DFT results

fluorite-type BaBr₂
functional: PBE
bulk modulus: 24 GPa
expt.: BaBr2 (Pnma): bulk modulus = 38.6 GPa

NaLiB₂F₈ (Amm2), (010) plane strained biaxially by +0.5%
functional: HSE06@PBE
calculated band gap: 10.43 eV

VReS₄, two-dimensional crystal, biaxial in-plane strain ε = -1%
functional: PBEsol
electron affinity: 4.31 eV

BeReN₂ (P6₃/mmc)
functional: LDA
remark: doubtful: it includes the strain energy of another functional's geometry
formation energy: -0.41 eV per atom

Fe₄Co₃Ni (I4/mmm)
functional: r2SCAN
calculated band gap: 0.00 eV

Co₂GeSi (P2₁), uniaxial ε_[001] = -1.5%, ε⊥ = 0
functional: PBE
density of states within about 0.4 eV of the Fermi level: 0.431 states/eV per atom
energy relative to the unstrained cell: 2.616 meV/atom
uniaxial stress, positive in tension: -4.848 GPa

Ru2CoNiSi8 (Cm)
functional: r2SCAN
volume: 13.5 Å³ per atom

NiSi2 (Fm-3m), -2% uniaxial strain along [001]
functional: r2SCAN
remark: without LO-TO splitting
highest zone-center phonon frequency: 359 cm⁻¹

Ba₃Y₂O₅F₂ (I4/mmm), cell parameters taken from Ba₃In₂O₅F₂
functional: PBEsol
calculated smallest direct gap: 3.165 eV

Y₂GaPb₂As (Amm2)
functional: LDA
density of states within about 0.2 eV of the Fermi level: 0.434 states/eV per atom

Ti₃ZrO₈ (Pmm2)
functional: HSEsol
calculated smallest direct gap: 4.554 eV

Ta₆GeSi (Pm3̄), (001) plane strained biaxially by -2%
functional: r2SCAN
density: 14.97 g/cm³
mean distance to the nearest neighbour: 2.590 Å
shortest distance from Ge to its first shell of neighbours: 2.820 Å
longest distance from Ge to its first shell of neighbours: 2.890 Å
strain normal to the (001) plane: 1.644 %

β-quartz GeO₂
functional: PBE
remark: doubtful
hole mass (harmonic mean over directions): 3.593 m_e

MgHgSeTe (R3m)
functional: PBEsol
bulk modulus: 42 GPa

Cs₂SnI₆ double perovskite, under uniaxial strain of -1% in the [001] direction
functional: LDA
volume: 40.4 Å³ per atom
expt.: unstrained Cs2SnI6 (Fm-3m): volume = 43.67 Å³/atom (293 K, diffraction)

NiPt₃Si₄ (Pm), (100) plane strained biaxially by +1%
functional: PBE
longest distance from Ni to its first shell of neighbours: 2.920 Å
strain normal to the (100) plane: -0.824 %

Zn₆SSe₅ (Cm)
functional: PBEsol
remark: doubtful: it includes the strain energy of another functional's geometry
formation energy: -0.69 eV per atom

ZrTaC₂ (R3̄m)
functional: r2SCAN
lattice constant a: 3.230 Å
lattice constant c: 15.91 Å
density: 10.26 g/cm³
mean distance to the nearest neighbour: 2.267 Å

SnGeSi₂O₈ (P1), uniaxial ε_[001] = +1.6%, ε⊥ = 0
functional: PBE+D3(BJ)
calculated smallest direct gap: 2.846 eV

Sc₂InGaN₄ (I4/mmm), ε_biax = +3% in the (001) plane, all other strains zero
functional: MACE-MPA-0 (machine-learned potential)
energy relative to the unstrained cell: 24.90 meV/atom
mean in-plane stress, positive in tension: 10.63 GPa

SnMoSe₄ (P6̄m2)
functional: optB88-vdW
remark: without LO-TO splitting
highest zone-center phonon frequency: 295 cm⁻¹

Ta₃Mo₂ (Fmmm)
functional: EAM (force field)
shear modulus (Hill average): 84.77 GPa
Young's modulus (Hill average): 225.2 GPa
Poisson's ratio (Hill average): 0.328
longitudinal speed of sound in a polycrystal: 4.797 km/s
transverse speed of sound in a polycrystal: 2.426 km/s
elastic Debye temperature: 315.3 K

AgGaSeTe (P6̄m2)
functional: PBE+D3(BJ)
density: 5.734 g/cm³
mean distance to the nearest neighbour: 2.534 Å
lattice constant a: 4.117 Å
lattice constant c: 15.15 Å
mean distance from the Ag site to its 4 nearest neighbours: 2.567 Å

AlBNAs (P-6m2), +0.5% biaxial strain in the (0001) plane
functional: PET-OMat-S+D3(BJ) (machine-learned potential)
energy relative to the unstrained cell: 1.243 meV/atom
mean in-plane stress, positive in tension: 2.563 GPa

CsCl-type RuSi
functional: PBEsol
density of states within about 0.2 eV of the Fermi level: 0.116 states/eV per atom

YIn₂Al₂N₅ (Cm), under uniaxial strain of -2% in the [010] direction
functional: CHGNet 0.3.0+D3(BJ) (machine-learned potential)
energy relative to the unstrained cell: 1.713 meV/atom
uniaxial stress, positive in tension: -2.149 GPa

Pb₂Hf₂N₃F₃ (Pmmm)
functional: r2SCAN
volume: 14.8 Å³ per atom

Hf₃Ta₃Al₆C₁₀ (P3m1), pressure: 10 GPa
functional: r2SCAN
volume: 11.0 Å³ per atom

Be₁₂Ni (I4/mmm)
functional: WC
remark: doubtful: the average over energy may be far from the value at the Fermi level itself, and can even change the other way
density of states within about 0.4 eV of the Fermi level: 0.179 states/eV per atom

Cs₄ClBr₃ (Cmmm), (001) plane strained biaxially by -0.5%
functional: PBE+D4
mean electron effective mass: 0.33 electron masses

PbFe₂SnO₆ (P4/mmm)
functional: SevenNet-0 (machine-learned potential)
bulk modulus: 128 GPa

cubic antiperovskite Li₃OCl
functional: PBEsol
lattice constant a: 3.839 Å
density: 2.120 g/cm³
mean distance to the nearest neighbour: 2.079 Å
expt.: a = 3.91 Å (antiperovskite)